| Compound | Symmetry | Case | measured | Theory | Remark | Result |
|---|---|---|---|---|---|---|
| Ga4Al2P5As | Pmm2 | - | - | PET-MAD-S 1.6 (machine-learned potential) | - | mean atomic volume 21 Å^3/atom |
| ScGaAl2O6 | R3 | - | - | MACE-MPA-0+D3(BJ) (machine-learned potential) | - | bulk modulus 208 GPa |
| InGa2P3 | I-4m2 | +6.75% shear strain between [100] and [001] | - | PBEsol | - | calculated bandgap energy 0.8 eV |
| Tl2CO3 | C2/m | +3% biaxial strain in the (010) plane | - | r²SCAN | doubtful | electron effective mass 0.85 mₑ |
| Sc2RuBiO6 | R3 | -0.75% biaxial strain in the (0001) plane | - | MACE-MPA-0 (machine-learned potential) | - | mean atomic volume 13 Å^3/atom |
| LuTaO4 | P-4m2 | - | - | GW (G₀W₀@PBE) | doubtful | calculated min. direct gap 2.499 eV |
| Si6C4SnGe | P1 | +1% biaxial strain in the (001) plane | - | PBEsol | doubtful: it relaxed to a cell whose proportions differ from the given one's by over 8% | mean atomic volume 14 Å^3/atom |
| Mo4MnFeB4 | P4/m | +3% biaxial strain in the (001) plane, other dimensions held | - | PBEsol | - | net magnetic moment μ 0.4 μ_B/atom |
| cubic perovskite CaMoO3 | Pm-3m | on the lattice of SrMoO3 | - | PBEsol | without LO-TO splitting | top zone-centre optical mode 630 cm⁻¹ |
| PbSrTi2O6 | P4mm | +1.5% uniaxial strain along [110] | - | WC | doubtful | electron effective mass 0.61 mₑ |
| MnSe2O6 | P21/c | - | - | PBEsol | - | net magnetic moment μ 0.3 μ_B/atom |
| Ge2CO2 | - | atomically thin sheet | - | PBE+D3(BJ) | - | ionization potential 7.5 eV |
| LiAg2P | Fm-3m | - | - | PBEsol | - | E_f -0.1 eV per atom |
| Cr3Si | Pm-3n | - | - | PBE | - | DOS within ~0.2 eV of EF 0.715 states/eV per atom |
| Ga5AlN5P | Cm | - | - | PBEsol | - | mean atomic volume 13 Å^3/atom |
| SiGe | R-3m | - | - | GW (G₀W₀@PBEsol) | - | calculated min. direct gap 1.044 eV |
| BaFe2P2I2 | Immm | - | - | PBEsol+U | doubtful: the cells may differ in a second way, such as a distortion that only some of them made, so their differences needn't come from the stated change | DOS within ~0.2 eV of EF 0.483 states/eV per atom; spin polarization near EF 32.84 %; maximum spin magnetic moment on a single atom 2.658 μ_B |
| Al4S3Se3 | P2/m | - | - | PBE+D3(BJ) | - | mean atomic volume 20 Å^3/atom |
| Li2HgGa2As | P3m1 | - | - | PBEsol | - | mean atomic volume 19 Å^3/atom |
| TaRuAgCo | Pmmm | - | - | r²SCAN | doubtful: it includes the strain energy of another functional's geometry | E_f 0.1 eV per atom |
| hexagonal perovskite RbNiCl3 | - | -1% biaxial strain in the (0001) plane | unstrained RbNiCl3 (P63/mmc): ordered moment 1.3 μB (for Ni, extrapolated to 0 K, neutron diffraction) | HSE06 | - | maximum spin magnetic moment on a single atom 1.623 μ_B |
| chalcopyrite LiInTe2 | - | +1.5% biaxial strain in the (001) plane | unstrained LiInTe2 (chalcopyrite, I-42d): a = 6.418, c = 12.498 Å; unstrained LiInTe2 (tetragonal, I-42d): density 4.87 g/cm³ | PBE | - | unit-cell parameter a 6.617 Å; cell parameter along the c axis 12.55 Å; ρ 4.556 g/cm^3; mean nearest-neighbour (NN) spacing 2.809 Å; shortest In–neighbor distance in the first coordination shell 2.833 Å; longest In–neighbour distance in the first coordination sphere 2.833 Å |
| PtSnO2 | R-3m | on the lattice of PtCoO2 | - | r²SCAN | - | calculated bandgap energy 0.0 eV |
| CdSnO2 | I4mm | - | - | LDA | - | calculated min. direct gap 0.892 eV |
| SnSi7 | I-42m | - | - | PBE | - | electron effective mass 0.27 mₑ |
| Hg6S5Se | C2/m | - | - | PBE | - | ρ 8.992 g/cm^3; mean nearest-neighbour (NN) spacing 2.728 Å; unit-cell parameter a 12.51 Å; unit-cell parameter b 5.680 Å; cell parameter along the c axis 7.909 Å; lattice parameter β (conventional cell) 108.5 ° |
| W3MoO12 | P4/mmm | +0.5% biaxial strain in the (001) plane | - | PBEsol | - | unit-cell parameter a 7.644 Å; cell parameter along the c axis 3.800 Å; ρ 6.278 g/cm^3; mean nearest-neighbour (NN) spacing 1.904 Å; shortest W–neighbor distance in the first coordination shell 1.900 Å; longest W–neighbour distance in the first coordination sphere 1.916 Å |
| CrMn2AsO7 | Cm | - | - | r²SCAN | - | net magnetic moment μ 1.0 μ_B/atom |
| Li2Be2CTe | P4mm | - | - | PBE | - | mean atomic volume 13 Å^3/atom |
| zincblende ZnS | - | - | highest zone-centre phonon 278 cm⁻¹ (at 16 K, by Raman scattering) | LDA | without LO-TO splitting | top zone-centre optical mode 299 cm⁻¹ |
| AgLiH2O2 | Pm | at 4 GPa | - | PBEsol | - | unit-cell parameter a 3.444 Å; unit-cell parameter b 3.236 Å; cell parameter along the c axis 5.104 Å; ρ 4.462 g/cm^3; mean nearest-neighbour (NN) spacing 1.359 Å; shortest Li–neighbor distance in the first coordination shell 1.865 Å |
| ZrSiTe | P4/nmm | - | - | MACE-MPA-0 (machine-learned potential) | - | c44 3.33 GPa; Poisson's ratio (Voigt–Reuss–Hill average) 0.293; speed of sound (longitudinal, polycrystalline) 3.356 km/s; polycrystalline shear wave velocity 1.814 km/s; Debye characteristic temperature from elastic data 209.5 K |